r2SCAN meta-GGA predicts that MgZn3O4 (space group Pmc2_1) ([010]–[001] shear strain: +3%) has a calculated lowest direct bandgap of 1.768 eV. Experimentally, MgZn3O4 (alloy, P63mc) has a band gap of 3.83 eV (film, optical absorption).
M06-SX gives CaSrP2Te3Se3 (space group P1) a calculated lowest direct bandgap of 2.995 eV.
TM gives Cd5ZnSSe5 (space group P3m1) (under biaxial strain of -3% in the (0001) plane, other dimensions fixed) a calculated lowest direct bandgap of 0.794 eV.
DD-RSH-CAM gives F (space group R-3m) (under 6 GPa) a calculated lowest direct bandgap of 11.94 eV.